- orthorhombic NiGe (Pnma), +1.5% biaxial strain in the (001) plane: PBE calculated energy gap 0.00 eV
- Nb2 Ru7 Ta5 (P4/mmm): revPBE calculated energy gap 0.00 eV
- Pt1 S4 Sn1, two-dimensional structure: PBEsol cell length a 3.592 angstrom, unit-cell parameter b 6.205 angstrom, mean nearest-neighbour distance 2.413 angstrom, vertical height h between the lowest and highest atoms 2.799 angstrom
- AuInSn (Cm), +3% biaxial strain in the (001) plane, other dimensions held: PW91 N(E) within ~0.2 eV of EF 0.344 states/eV per atom
- Al1 N4 Sc1 Y2 (P2/m): PET-OMAD-S+D3(BJ) (machine-learned potential) average volume per atom 11.8 Å³ per atom
- Al1 In1 N1 Sb1 (R3m): r²SCAN (remark: without LO-TO splitting) highest optical phonon frequency at Γ 686 cm⁻¹
- Fe1 N6 Sc5 (P-3m1): PBE (remark: doubtful) N(E) within ~0.4 eV of EF 0.221 states/eV per atom, spin polarization near EF -83.50 %
- Mo1 S2 Se2 W1 (P-6m2), +3% biaxial (0001) strain at constant perpendicular cell length: LDA (remark: doubtful: the gap is so narrow that the bands may be crossed or inverted) calculated energy gap 0.09 eV [experiment: Mo1 S2 Se2 W1 (alloy, P63/mmc): optical gap 1.74 eV (nanostructure, UV-Vis absorbance)]
- Hf1 Pt1 S4 (C2/m): PET-MAD-S 1.6+D3(BJ) (machine-learned potential) VRH shear modulus G 25.01 GPa, Young's modulus (Voigt–Reuss–Hill average) 62.09 GPa, Poisson's ratio (Hill) 0.241
- Bi1 S6 Sb3, two-dimensional structure: PBEsol calculated minimum direct energy gap 1.041 eV
- In2Ga3Sb5 (R3m): PET-OMat-S (machine-learned potential) bulk elastic modulus 40 GPa
- Pt1 S4 Zr1 (P2/m), (100) biaxial strain, ε = -0.8%: PBE+D3(BJ) calculated minimum direct energy gap 0.807 eV
- Ga1 Gd1 O3 (R3c): PBEsol average volume per atom 11.2 Å³ per atom
- Si3Ge2Sn (Imm2): GFN1-xTB (tight binding) (remark: without LO-TO splitting) highest optical phonon frequency at Γ 418 cm⁻¹
- O6 Sr2 Ti1 Zr1 (P4/mcc): HSE03 (remark: doubtful: it includes the strain energy of another functional's geometry) ΔE vs. I4/m order 14.51 meV per atom
- Co1 Ni3 Si4 Ti4 (Pm): PBEsol average volume per atom 12.8 Å³ per atom
- H1 Li4 N1 (I41/a), +2% biaxial (100) strain at constant perpendicular cell length: PBEsol (remark: doubtful) directionally averaged hole effective mass (harmonic mean) 2.477 m₀
- C5 Si4 Sn1 (P3m1), +4.5% [11-20] uniaxial strain: GFN1-xTB (tight binding) average volume per atom 12.0 Å³ per atom
- Ba2 O6 Pb1 Ti1 (Amm2), -1.5% [100] uniaxial strain: r2SCAN+rVV10 average volume per atom 14.3 Å³ per atom
- Ta1 W1 (P2/m), +0.5% [100] uniaxial strain: PBEsol average volume per atom 16.5 Å³ per atom
- In5 N6 Y1 (P31m): GFN1-xTB (tight binding) (remark: without LO-TO splitting) highest optical phonon frequency at Γ 544 cm⁻¹
- rutile-type NiF2, (001) biaxial strain, ε = -1.6%: PBEsol lowest zone-centre optic mode frequency (negative when imaginary) 52.98 cm⁻¹
- tetragonal WO3 (P4/ncc): PBEsol volumetric mass density 7.113 g/cc, cell length a 5.241 angstrom [experiment: a = 5.288, c = 7.863 Å (diffraction); WO3 (P21/c): density 7.16 g/cm³]
- Hf2 La1 Zr1 (Pmm2): PBE (remark: without LO-TO splitting) highest optical phonon frequency at Γ 133 cm⁻¹
- 15R-SiC (R3m), +1% uniaxial strain along [0001]: GFN1-xTB (tight binding) average electron effective mass 0.55 m₀ [experiment: unstrained SiC (15R, R3m): electron mass 1 m_e]
- Ba2 Br3 Fe4 P3 (Amm2), +3% [100] uniaxial strain: PBE calculated energy gap 0.00 eV
- Fe2WMoO8 (P2), +1.6% biaxial strain in the (010) plane: PBE cell length a 4.769 angstrom, unit-cell parameter b 5.628 angstrom, c-axis length 5.059 angstrom, volumetric mass density 6.353 g/cc, mean nearest-neighbour distance 1.905 angstrom, shortest O nearest-neighbour distance 1.816 angstrom
- Al2 Ba1 Hf1 O6 (R32): PBEsol directionally averaged hole effective mass (harmonic mean) 1.054 m₀
- Al2 In1 N4 Y1 (C2/m): PET-OMAD-S (machine-learned potential) VRH shear modulus G 116.5 GPa, Young's modulus (Voigt–Reuss–Hill average) 291.4 GPa, Poisson's ratio (Hill) 0.250, speed of sound (longitudinal, polycrystalline) 7.619 km/s, polycrystalline shear wave velocity 4.397 km/s, Debye characteristic temperature from elastic data 657.5 K
- TiReTe4 (P-6m2): rev-vdW-DF2 formation energy per atom -0.21 eV per atom
- O4 Ti1 Zr1 (Cmmm): HSE06 calculated energy gap 3.63 eV [experiment: O4 Ti1 Zr1 (alloy, Pbcn): band gap 3.65 eV (diffuse reflectance at room temperature)]
- N1 Na1 O3 (R3m): MACE-MPA-0 (machine-learned potential) average volume per atom 13.1 Å³ per atom [experiment: N1 Na1 O3 (R-3c): volume 12.48 Å³/atom (293 K, diffraction)]